Within PBE, Ti2MoWSi8 (space group C222) is found to have a formation energy per atom of -0.46 eV atom⁻¹.

lanthanum titanium tantalum oxide (LaTiTaO6) (space group P312) was studied in MACE-MPA-0 (machine-learned potential), where its formation energy per atom equals -3.38 eV atom⁻¹.

FeNiGeSi (space group P21) was studied in SevenNet-0 (machine-learned potential), where its formation energy per atom equals -0.35 eV atom⁻¹.

Within PBE, Au4PbSiP4 (space group Amm2) is found to have a formation energy per atom of -0.02 eV atom⁻¹.

KCo2In9 intermetallic (space group P6/mmm) was studied in PBE, where its formation energy per atom equals -0.08 eV atom⁻¹.

Li4Bi2NbSbO12 (space group Imm2) was studied in MACE-MPA-0+D3(BJ) (machine-learned potential), where its formation energy per atom equals -1.65 eV atom⁻¹.

iron platinum arsenide (FePtAs) (space group P-62m) was studied in r2SCAN (remark: doubtful: it includes the strain energy of another functional's geometry), where its formation energy per atom equals 0.02 eV atom⁻¹.

A 2D sheet of Zr2Sn2S4Te3Se was studied in revPBE, where its formation energy per atom equals -0.77 eV atom⁻¹.

Within LDA, Zr2TiSiO8 (space group I-4m2) (remark: doubtful: it includes the strain energy of another functional's geometry) is found to have a formation energy per atom of -3.51 eV atom⁻¹.

InGaSSe (space group Cm) was studied in PET-MAD-S 1.6+D3(BJ) (machine-learned potential), where its formation energy per atom equals -0.72 eV atom⁻¹.

InGa2Al2As5 (space group R3m) was studied in PET-MAD-S 1.6+D3(BJ) (machine-learned potential), where its formation energy per atom equals -0.47 eV atom⁻¹.

Within PBE, bismuth gallium tantalum selenide (BiGaTa2Se8) (space group P2) (remark: doubtful: it includes the strain energy of another functional's geometry) is found to have a formation energy per atom of -0.54 eV atom⁻¹.

Within LDA, alpha-quartz GeO2 (space group P3221) is found to have a formation energy per atom of -1.85 eV atom⁻¹. When it is measured, the formation enthalpy is -550 kJ/mol, or -1.9 eV/atom (298 K, thermochemical tables).

Within r2SCAN+rVV10, BiSbTe3 (space group P2/m) (remark: doubtful: it includes the strain energy of another functional's geometry) is found to have a formation energy per atom of -0.19 eV atom⁻¹.

In2GaAsSb2 (space group Imm2) was studied in PBE+D3, where its formation energy per atom equals -0.16 eV atom⁻¹.

Ti2GaAl intermetallic (space group Pmmm) was studied in PBEsol (remark: doubtful: it includes the strain energy of another functional's geometry), where its formation energy per atom equals -0.46 eV atom⁻¹.

GaAl3P2Sb2 (space group R3m) was studied in revTPSS (remark: doubtful: it includes the strain energy of another functional's geometry), where its formation energy per atom equals -0.21 eV atom⁻¹.

SnSiS2Se2 (space group Pm) was studied in PET-OMat-S+D3(BJ) (machine-learned potential), where its formation energy per atom equals -0.43 eV atom⁻¹.

HfTiS2Se2 (space group Pm) was studied in LDA (remark: doubtful: it includes the strain energy of another functional's geometry), where its formation energy per atom equals -1.39 eV atom⁻¹.

Ga2Al2Se3S3 (space group Cm) was studied in PBEsol, where its formation energy per atom equals -0.73 eV atom⁻¹.

HfZrTiMoSi8 (space group P2) was studied in r2SCAN (remark: doubtful: it includes the strain energy of another functional's geometry), where its formation energy per atom equals -0.46 eV atom⁻¹.

thortveitite-type indium disilicate was studied in LAK (remark: doubtful: it includes the strain energy of another functional's geometry), where its formation energy per atom equals -2.63 eV atom⁻¹.

A 2D sheet of copper metasilicate (space group Pmma) (1 monolayer) was studied in LDA (remark: not the ground state; doubtful: it includes the strain energy of another functional's geometry), where its formation energy per atom equals -1.96 eV atom⁻¹.

Within PET-OMat-S+D3(BJ) (machine-learned potential), ScInSe3 (space group P3m1) is found to have a formation energy per atom of -1.08 eV atom⁻¹.

mackinawite (iron(II) sulfide) was studied in PBE+rVV10L (remark: doubtful: it includes the strain energy of another functional's geometry), where its formation energy per atom equals -0.55 eV atom⁻¹. In experiments on FeS (phase not stated), the formation enthalpy is -95.1 kJ/mol (298 K).

Within PET-OMAD-S+D3(BJ) (machine-learned potential), a 2D sheet of SnGeBi4Se8 (space group Cm) (1 monolayer) is found to have a formation energy per atom of -0.28 eV atom⁻¹.

aluminum nitride (space group F-43m) was studied in PBE (remark: doubtful: it includes the strain energy of another functional's geometry), where its formation energy per atom equals -1.38 eV atom⁻¹. Measurements on AlN (wurtzite, P63mc) find a formation enthalpy of -318.4 kJ/mol (300 K).

Within PET-OMAD-S (machine-learned potential), a sheet of ZrSn2Se6 (space group C2/m) (1 layer) (remark: doubtful: it includes the strain energy of another functional's geometry) is found to have a formation energy per atom of -0.63 eV atom⁻¹.

Within PBE, Pt2CoNiGa3Al3 (space group Pm) is found to have a formation energy per atom of -0.61 eV atom⁻¹.

Al2AsPO8 (space group I-4) was studied in r2SCAN (remark: doubtful: it includes the strain energy of another functional's geometry), where its formation energy per atom equals -2.56 eV atom⁻¹.

Within PBE, hexagonal yttrium oxide (space group P-3m1) is found to have a formation energy per atom of -3.52 eV atom⁻¹. As measured, Y2O3 (C) has a formation enthalpy of -1905.3 kJ/mol (298 K).

Within PBEsol, indium gallium oxide (InGa3O6) (space group R3) is found to have a formation energy per atom of -1.86 eV atom⁻¹.